First-principles data

* Zr2NbV2Re (space group C2/m), +1.5% biaxial strain in the (010) plane: DFT-PBE density of states within about 0.2 eV of the Fermi energy 1.140 states/eV per atom, strain energy E_s 5.451 meV/atom, average in-plane stress (tensile positive) 3.086 GPa
* WCoGe (space group P-62m), spins alternating (0001) planes: DFT-PBEsol net magnetic moment μ 0.00 μB/atom
* ordered Mo0.5W0.5Se2 (space group P-3m1, no. 164): DFT-PBE theoretical direct gap E_g,dir 1.223 eV [experiment: Mo0.5W0.5Se2 (alloy, P63/mmc): smallest direct gap = 1.56 eV (optical absorption at room temperature)]
* Ni2In (space group P63/mmc), on the lattice of Cu2In: DFT-PBEsol density of states within about 0.2 eV of the Fermi energy 0.805 states/eV per atom, highest spin moment of any atom 0.000 Bohr magnetons
* Ti3CN2 (space group Immm), +1.2% biaxial strain in the (010) plane: GFN1-xTB (tight binding) volume 9.6 Å3/atom
* PdPtNb6 (space group P4/mmm, no. 123): DFT-r2SCAN (remark: doubtful: it includes the strain energy of another functional's geometry) formation energy -0.23 eV atom⁻¹
* B1 zinc monoxide, (111) biaxial strain, ε = -1%: PBE0@PBE theoretical direct gap E_g,dir 4.123 eV [experiment: unstrained ZnO (wurtzite, P63mc): band gap = 3.44 eV (single crystal, 10 K, photoluminescence)]
* PtMnSb (space group P4/nmm, no. 129): PET-OMat-S (machine-learned potential) volume 20.6 Å3/atom [experiment: PtMnSb (F-43m): volume = 19.81 Å³/atom (diffraction)]